Within PET-OMat-S (machine-learned potential), W8Pt (I4/mmm) (at 4 GPa) is found to have a V/N of 15.9 Å^3/atom. hexagonal UPt₂Sn (#194) was studied in BEEF-vdW (remark: doubtful), where its V/N equals 23.0 Å^3/atom. Pt2Ni9Ge (I4/mmm) (I4/mmm order with 56% unlike pairs) was studied in r2SCAN+rVV10 (remark: doubtful: it includes the strain energy of another functional's geometry), where its formation energy per atom equals -0.12 eV/atom. Within optB88-vdW, TaSn2S3Se3 (P3m1) (on the lattice of TaPt2S3Se3) is found to have a density of states within about 0.2 eV of the Fermi energy of 0.235 states/eV per atom. triclinic Li₂PbMnCl₆ (#2) (spiral magnetic structure, 120° turn angle) was studied in DFT-PBEsol, where its maximum local spin moment equals 4.276 μB and its relative total energy (ferromagnetic start = 0) equals -4.091 meV per Mn atom. Within r2SCAN+D3(BJ), monoclinic C₄Br₆ (#12) (remark: doubtful) is found to have an electron effective mass of 1.79 mₑ. Within DFT (r2SCAN), hexagonal LaCuO₂ (#194) is found to have a V/N of 18.1 Å^3/atom. Experiment gives LaCuO2 (R-3m) a volume of 18.10 Å³/atom (diffraction). chalcopyrite CdGeAs2 (I-42d) was studied in DFT (r2SCAN), where its V/N equals 25.3 Å^3/atom. monoclinic In₂Se (#12) was studied in DFT (r2SCAN), where its density of states within about 0.2 eV of the Fermi energy equals 0.148 states/eV per atom. monoclinic Sc₄SbTe₄ (#12) (uniaxial [001] strain of -1%) was studied in PET-OMAD-S (machine-learned potential), where its V/N equals 26.6 Å^3/atom. Within r2SCAN+SOC, tetragonal ZrIr₆Al (#123) (uniaxial [001] strain of +2%) is found to have a density of states within about 0.2 eV of the Fermi energy of 0.793 states/eV per atom, a total energy per atom referenced to zero strain of 4.043 meV/atom and an axial stress under uniaxial loading (tensile positive) of 4.279 GPa. tetragonal Nb₅Se₄ (#87) (uniaxial [100] strain of +1.5%) was studied in hybrid DFT (HSE06), where its density of states within about 0.2 eV of the Fermi energy equals 0.389 states/eV per atom.